Calculated properties

1. orthorhombic InAu2Sb in Pmmm: PBEsol a-axis lattice constant 3.931 angstrom, unit-cell parameter b 4.014 angstrom, c-axis length 5.677 angstrom, theoretical density 11.69 g/cm^3, mean nearest-neighbour distance 2.809 angstrom
2. tetragonal AgCuGa2Se4 in I-42m, constrained to the AgCuAl2Se4 lattice: r2SCAN (remark: without LO-TO splitting) highest phonon wavenumber at q = 0 (without LO–TO splitting) 263 cm⁻¹
3. rhombohedral RaPbSe2 in R-3m: PBEsol B_0 45 GPa
4. tetragonal YZnNiSn2 in I-4m2: HSE06 (remark: without LO-TO splitting) highest phonon wavenumber at q = 0 (without LO–TO splitting) 211 cm⁻¹
5. tetragonal AlB4N5 in I-4m2: PBEsol minimum optical phonon frequency ω_min at the Γ point (imaginary modes negative) 243.5 cm⁻¹, mean clamped-ion dielectric constant 4.791, average lattice thermal conductivity at room temperature 243.1 W/mK, phonon thermal conductivity perpendicular to the c-axis at room temperature 298.4 W/mK, orientation-averaged phonon thermal conductivity at room temperature for isotopically pure material 281.8 W/mK, direction-averaged n(0) 2.189
6. monoclinic VMoSi3Ge in Cm, +4.5% biaxial (100) strain at constant perpendicular cell length: r2SCAN density of states N(E) averaged over approximately E_F ± 0.2 eV 0.371 states/eV per atom, strain energy 67.89 meV per atom, mean in-plane stress (negative in compression) 16.13 GPa
7. tetragonal CaAlYZn in P4mm: PET-OMat-S (machine-learned potential) volume per atom 24 A^3/atom
8. beta-W: LDA (VWN) (remark: doubtful) density of states N(E) averaged over approximately E_F ± 0.2 eV 0.319 states/eV per atom
9. orthorhombic BaCaIn2N2 in Imma: PBEsol calculated VBM–CBM gap 0.0 eV
10. CaSr3Zn2 in P4mm: PBEsol minimum optical phonon frequency ω_min at the Γ point (imaginary modes negative) 38.86 cm⁻¹, phonon contribution to the basal-plane electrical resistivity at room temperature 22.72 uOhm cm, phonon contribution to the c-axis resistivity at room temperature 23.72 uOhm cm, dimensionless electron–phonon coupling λ_el-ph 0.252, mean free path l_e of conduction electrons at room temperature 9.507 nm
11. trigonal Sc2NiGa3 in P3m1: MACE-MPA-0 (machine-learned potential) (remark: without LO-TO splitting) highest phonon wavenumber at q = 0 (without LO–TO splitting) 248 cm⁻¹
12. monoclinic AgHg2GaSe2S2 in Cm: r2SCAN (remark: doubtful: the gap is so narrow that the bands may be crossed or inverted) calculated minimum direct energy gap 0.143 eV
13. orthorhombic ordered Ga0.5Al0.5N in Pmn21, -4.5% biaxial (001) strain at constant perpendicular cell length: rMGGAC (remark: doubtful: the run may have ended in a false, metastable or unconverged electronic or spin state) calculated VBM–CBM gap 4.2 eV
14. cubic MgLu3N in Pm-3m: TPSS density of states N(E) averaged over approximately E_F ± 0.2 eV 1.034 states/eV per atom
15. rhombohedral TiVMo2O6 in R3: PET-OMat-S (machine-learned potential) minimum optical phonon frequency ω_min at the Γ point (imaginary modes negative) 171.0 cm⁻¹
16. trigonal In2BNAs2 in P3m1: LDA density of states N(E) averaged over approximately E_F ± 0.2 eV 0.133 states/eV per atom
17. tetragonal InTi2Mo in P4/mmm: PBEsol electrical resistivity at 300 K 34 uOhm cm
18. Ag2Zn in I4/mmm, -1.2% biaxial strain in the (100) plane: HSE06 density of states N(E) averaged over approximately E_F ± 0.2 eV 0.244 states/eV per atom, average v_F 13.29 10⁵ m/s, mean in-plane stress (negative in compression) -0.658 GPa
19. Pb2Ge3C in Cm, at 4 GPa: r2SCAN longest Ge–neighbour distance in the first coordination sphere 2.696 angstrom, relative change in volume ΔV/V_0 -5.562 %
20. rhombohedral CaCd2Zn2Te5 in R3m: r2SCAN volume per atom 34 A^3/atom
21. Zr2AgIn in Pmmm: PBEsol VRH Poisson's ratio 0.320, longitudinal acoustic velocity (polycrystalline average) 4.528 km/s, shear sound speed (polycrystalline) 2.329 km/s, Debye temperature (elastic) 285.4 K
22. HfO2 in Pca21: r2SCAN volume per atom 11 A^3/atom [measured: HfO2 (P21/c): volume = 11.53 Å³/atom (diffraction)]
23. tetragonal LaNi2P2 in I4/mmm, under 6 GPa pressure: WC density of states N(E) averaged over approximately E_F ± 0.2 eV 0.362 states/eV per atom
24. C15 TiCo2, +5.4% shear, axes [001] and [110]: MEAM (force field) (remark: without LO-TO splitting) highest phonon wavenumber at q = 0 (without LO–TO splitting) 400 cm⁻¹
25. TaW5 in Cmmm: PBEsol B_0 304 GPa
26. triclinic Y2In2Se3S3 in P1: BEEF-vdW volume per atom 27 A^3/atom
27. BeCd3S2Te2 in Cm: PBEsol (remark: without LO-TO splitting) highest phonon wavenumber at q = 0 (without LO–TO splitting) 551 cm⁻¹
28. LuInO2F2 in Pc: PBEsol arithmetic mean of the Voigt and Reuss shear moduli 46.38 GPa, Hill-averaged Young's modulus 124.8 GPa, largest normal-mode wavenumber at the simulation cell's Brillouin-zone center 609.5 cm⁻¹, excess enthalpy over a mechanical mixture of P21/c InOF and P21/c LuOF 23.51 meV per atom, VRH Poisson's ratio 0.345, longitudinal acoustic velocity (polycrystalline average) 5.057 km/s
29. hexagonal V3Pd4 in P6/mmm: PBEsol electrical resistivity at 300 K 29 uOhm cm
30. orthorhombic Ti3TaNi2 in Fmm2: mBEEF density of states N(E) averaged over approximately E_F ± 0.2 eV 1.063 states/eV per atom
31. trigonal Mg2Al2Te4Se in P-3m1, +1% axial strain in the [1-100] direction: ωB97X calculated VBM–CBM gap 5.7 eV
32. rhombohedral Ti2Ge5C7 in R3m, (0001)-plane biaxial strain: +2.4%: PBEsol minimum optical phonon frequency ω_min at the Γ point (imaginary modes negative) 57.35 cm⁻¹, mean clamped-ion dielectric constant 11.19, direction-averaged n(0) 3.345